First-principles data

formula; symmetry; system; method; remark; result; lab value
tetragonal AuScGe; P4/nmm; (100) face, film thickness 7.1 Å; GGA-PBEsol; -; E_vac − EF 3.77 eV; -
trigonal Co2Mn; P-3m1; (0001) face, film thickness 17.8 Å; GGA-PBE; doubtful: it includes the strain energy of another functional's geometry; surface energy per unit area 2.19 J/m^2; -
GaScO3; P3m1; sheet, 1 layer; DFT-LDA; doubtful; E_vac − E_CBM 5.04 eV; -
pyrite-type PdSe2; -; As-for-Se substitution (As_Se), substituted fraction x = 1/16; rVV10; -; density of states within about 0.4 eV of the Fermi energy 0.547 states/eV per atom; -
rock-salt HfN; -; Bi-for-Hf substitution (Bi_Hf), substituted fraction x = 1/16; GGA-PBE; -; density of states within about 0.4 eV of the Fermi energy 0.302 states/eV per atom; -
Ag; -; slab model of the (001) surface, thickness of about 10 Å, with substitution of the outermost Ag by Fe; GGA-PBEsol; -; "mean nearest-neighbour distance 2.719 Å; separation of the outermost nuclei along the surface normal 7.574 Å; substituent–host nearest-neighbor distance in the film 2.682 Å"; -
orthorhombic ordered PbSe0.5Te0.5; Pmc21; (010) face, film thickness 7.5 Å; GGA-PBE; doubtful: it includes the strain energy of another functional's geometry; surface energy per unit area 0.25 J/m^2; -
rhombohedral Ni2Co3Si10; R-3m; Au-for-Ni substitution (Au_Ni), 25% Au substitution; DFT-LDA; -; density of states within about 0.4 eV of the Fermi energy 0.264 states/eV per atom; -
Al5GaP3As3; Cm; -; PBEsol+D3; doubtful: it includes the strain energy of another functional's geometry; heat of formation -0.46 eV atom⁻¹; -
trigonal In6As5N; P31m; Ga-for-In substitution (Ga_In) (site 2 of 3), substituted fraction x = 1/18; DFT-LDA; -; theoretical energy gap between occupied and unoccupied states 0.000 eV; -
monoclinic InSe; C2/m; two-dimensional (2D) nanosheet, thickness of 4 layers; HSE06@PBE; -; E_vac − E_CBM 3.86 eV; InSe (layered, R3m): electron affinity 4.45 eV (few layers)
orthorhombic AlYSi; Cmcm; neutral Si vacancy (V_Si), calculated in a cell of 36 atoms; DFT-LDA; -; density of states within about 0.4 eV of the Fermi energy 0.337 states/eV per atom; -